With HSE06@PBE, we obtain for a neutral F vacancy in CaF2 in Fm-3m (24-atom cell) a calculated widest gap near the Fermi level of 6.818 eV, a calculated gap between filled and empty levels of 1.423 eV, a net spin moment of the cell of 1 μB and a largest spin moment on one atom of 0.028 μB. As measured, undoped CaF2 (Fm-3m) has a band gap of 12.1 eV.

Calculations on a neutral Sn-on-Ge antisite in SnGeO2 in P4/nmm (32-atom cell, from the pure elements) with rev-vdW-DF2 yield a formation energy of -0.4 eV.

Calculations on a (0001) film of TaGe2 (about 9 Å thick, with As for the outermost Ge) with PBE yield a density of states within about 0.2 eV of the Fermi level of 0.415 states/eV per atom.

With PBE, we obtain for the (11-20) delafossite PdCoO2 surface in R-3m, No. 166 (t_film = 8.6 Å) a work function of 4.7 eV. Experiment gives PdCoO2 (R-3m) a work function of 7.8 eV (single crystal, (0001) face, scanning tunnelling microscopy).

Calculations on the (1 1 0) 3C-AlN surface (t_film = 4.7 Å) with WC yield a calculated band gap of 1.6 eV. In experiments on bulk AlN (zincblende, F-43m), the band gap is 5.4 eV (0 K).

Calculations on the (110) surface of half-Heusler LuNiSb in F-43m (10.9 Å film) with PBEsol yield a surface energy of 1.5 J/m2.

With HSE03, we obtain for a neutral Mg vacancy (4-fold site) in Mg2AsI in P3m1 (under -0.75% of biaxial strain in the (0001) plane (on the ordered crystal's own axes), 36-atom cell) a largest spin moment on one atom of 0.429 μB.

With PBEsol, we obtain for the (1 1 0) FeSb2 surface in Pnnm, No. 58 (t_film = 8.6 Å) (remark: doubtful) a work function of 4.3 eV.